Calculated properties

Calculations on HfCo8 (space group I4/mmm) with MACE-MPA-0 (machine-learned potential) yield a volume per atom of 11.9 Å3/atom.
Calculations on rhombohedral ordered Cd0.4Zn0.6S0.4Te0.6 (space group R3m) (+2% equibiaxial strain in (0001)) with DFT-PBEsol yield a volume per atom of 27.3 Å3/atom.
Calculations on tetragonal WPd2Pt (space group I4/mmm) (+4.5% equibiaxial strain in (001)) with DFT-r2SCAN yield a volume per atom of 15.5 Å3/atom.
Calculations on AgCu3Au3In (space group P-6m2) (at 3 GPa) with DFT-r2SCAN yield a volume per atom of 15.6 Å3/atom.
Calculations on cubic tantalum carbide (space group F-43m) with WC yield a volume per atom of 13.8 Å3/atom. As measured, TaC (Fm-3m) has a volume of 11.04 Å³/atom (diffraction).
Calculations on orthorhombic AuTaS3 (space group Cmcm) (at a pressure of 12 GPa) with SevenNet-l3i5 (machine-learned potential) yield a volume per atom of 16.9 Å3/atom.
Calculations on orthorhombic Rb4AuI2Cl (space group Imma) with DFT-r2SCAN yield a volume per atom of 45.0 Å3/atom.
Calculations on K3Rb3H4F2 (space group C2) with DFT-PBEsol yield a volume per atom of 22.6 Å3/atom.
Calculations on monoclinic ordered Sn0.2Si0.8C (space group Cm) with DFT-PBEsol yield a volume per atom of 11.3 Å3/atom.
With PET-MAD-S 1.6 (machine-learned potential), we obtain for monoclinic Y6Bi5S (space group C2/m) a volume per atom of 29.8 Å3/atom.
With DFT-r2SCAN, we obtain for rhombohedral SnPb4Se5 (space group R-3m) (uniaxially strained by -1.2% along [1-100]) a volume per atom of 28.9 Å3/atom.
With DFT-r2SCAN, we obtain for monoclinic PbCdSn4Se6 (space group P2/m) (at a pressure of 6 GPa) a volume per atom of 24.6 Å3/atom.
With PET-OMat-S (machine-learned potential), we obtain for orthorhombic MgTiCdGa (space group Pmmm) a volume per atom of 18.2 Å3/atom.
With HSE06+D3, we obtain for cubic xenon (space group Fm-3m) a volume per atom of 72.4 Å3/atom.
Calculations on monoclinic Ca2RuAsO6 (space group C2/m) with MACE-MPA-0 (machine-learned potential) yield a volume per atom of 11.5 Å3/atom.
Calculations on trigonal Ti3VSe3Te5 (space group P3m1) with rev-vdW-DF2 yield a volume per atom of 24.8 Å3/atom.
With DFT-r2SCAN, we obtain for Cr3C2 (space group Cmcm) (+3% biaxial strain in the (001) plane) a volume per atom of 9.1 Å3/atom. In experiments on unstrained Cr3C2 (Pnma), the volume is 9.02 Å³/atom (diffraction).
Calculations on rhombohedral TaWMoN3 (space group R3) with MACE-MPA-0 (machine-learned potential) yield a volume per atom of 10.3 Å3/atom.
Calculations on trigonal NaLi2IrH6 (space group P-3m1) with DFT-r2SCAN yield a volume per atom of 11.6 Å3/atom.
Calculations on monoclinic Ta3VMoC5 (space group Cm) with DFT-PBEsol yield a volume per atom of 10.4 Å3/atom.
Calculations on monoclinic HfSnPt2S8 (space group C2/m) with DFT-PBEsol yield a volume per atom of 21.1 Å3/atom.
With LC-ωPBE, we obtain for rhombohedral IrAsF6 (space group R-3) a volume per atom of 13.8 Å3/atom.
With mBEEF, we obtain for trigonal ordered Na0.5Li0.5NbSe2 (space group P-3m1) a volume per atom of 19.0 Å3/atom.
Calculations on tetragonal Nb8Fe (space group I4/mmm) with GFN1-xTB (tight binding) yield a volume per atom of 18.1 Å3/atom.
With optPBE-vdW, we obtain for monoclinic HfV2Se6 (space group C2/m) a volume per atom of 23.1 Å3/atom.
With DFT-PBEsol, we obtain for orthorhombic ordered Cd0.5Zn0.5Te (space group Fdd2) a volume per atom of 30.9 Å3/atom.
With PET-OMat-S (machine-learned potential), we obtain for monoclinic Mg2NiAu3Zn10 (space group Cm) a volume per atom of 16.1 Å3/atom.
With HSE06+D3, we obtain for cubic methane (space group I-43m) (remark: doubtful: two programs disagree under rVV10) a volume per atom of 9.4 Å3/atom.
Calculations on tetragonal TaPt8 (space group I4/mmm) with EAM (force field) yield a volume per atom of 15.4 Å3/atom.
With DFT-PBEsol, we obtain for orthorhombic CoPd4NiSn2 (space group Amm2) a volume per atom of 14.7 Å3/atom.
Calculations on Sc4C3 (space group I-43d) (+1% biaxial strain in the (001) plane) with DFT-HSE06 yield a volume per atom of 13.5 Å3/atom.
Calculations on monoclinic CrNi5C2N2 (space group Cm) (at a pressure of 3 GPa) with CHGNet 0.3.0 (machine-learned potential) yield a volume per atom of 8.8 Å3/atom.